Computed values

N2SeS2O2 (space group #15) by r²SCAN+rVV10 -> volume 17.4 Å³/atom
CdBeSe2 (space group #115) by r²SCAN+rVV10 -> volume 22.2 Å³/atom
Pr3CoC4 (space group C2/m) by r²SCAN -> volume 16.4 Å³/atom
CaCu9Si2 (space group #141) by r²SCAN -> volume 13.3 Å³/atom
HfVF6 (space group Fm-3m) by r²SCAN -> volume 16.8 Å³/atom [experiment: volume = 16.25 Å³/atom (diffraction)]
Sb8Te3 (space group #166) by r²SCAN+D4 -> volume 31.8 Å³/atom
Sc17WMo3O36 (space group #1) by r²SCAN -> volume 11.3 Å³/atom
RbC3O3 (space group #12) by r²SCAN -> volume 14.0 Å³/atom [experiment: volume = 13.95 Å³/atom (223 K, diffraction)]
La3Mg7In4 (space group #71) by r²SCAN -> volume 26.6 Å³/atom
V5C2 (space group C2/c) by r²SCAN -> volume 10.6 Å³/atom
Zr2Co2Zn (space group P4/mbm) by r²SCAN -> volume 16.2 Å³/atom
HfRh3B (space group Pm-3m) by r²SCAN -> volume 13.8 Å³/atom
Li24CuNb7O28 (space group #1) by r²SCAN -> volume 9.9 Å³/atom
Zn2AuAlS4 (space group #121) by GGA-PBEsol -> volume 19.8 Å³/atom
CsZnTl4 (space group Immm) by r²SCAN -> volume 35.4 Å³/atom
Cs2Sr3Cl8 (space group C2/m) by r²SCAN -> volume 40.0 Å³/atom